DFT results

Calculations on Cd2ZnCl6 (C2/m) (biaxially strained by +1.6% in the (010) plane) with PBE+D3(BJ) yield a volume of 24.4 Å3/atom.
Calculations on NiPt5GeSi5 (Pm) with MACE-MPA-0 (machine-learned potential) yield a volume of 14.3 Å3/atom.
Experimentally, K2S (Fm-3m) has a volume of 33.65 Å³/atom (diffraction). With PBE+D3(BJ), we obtain for antifluorite K2S a volume of 32.9 Å3/atom.
With r2SCAN+rVV10, we obtain for Sr2BiTaO6 (Pmm2) a volume of 16.5 Å3/atom.
Calculations on HfSiC2 (R3m) with DFT (PBE) yield a volume of 13.3 Å3/atom.
Calculations on CrMoN2 (P-3m1) (external pressure of 8 GPa) with DFT (PBE) (remark: doubtful) yield a volume of 8.9 Å3/atom.
With DFT (PBEsol), we obtain for Ag3Cu3In2 (Pmm2) (+1% [100] uniaxial strain) a volume of 16.5 Å3/atom.
Calculations on PbMgO2 (P4/nmm) with AM05 yield a volume of 15.0 Å3/atom.
Calculations on Mg2GeO2S2 (Cm) (biaxially strained by +2.4% in the (001) plane) with DFT (PBEsol) yield a volume of 15.7 Å3/atom.
Calculations on SiGe (P-6m2) with DFT (PBEsol) yield a volume of 21.4 Å3/atom.
With GFN1-xTB (tight binding), we obtain for Ga3Al4P4As3 (R3m) a volume of 22.0 Å3/atom.
With DFT (PBEsol), we obtain for ordered Ta0.25Nb0.75N (C2/m) a volume of 10.5 Å3/atom.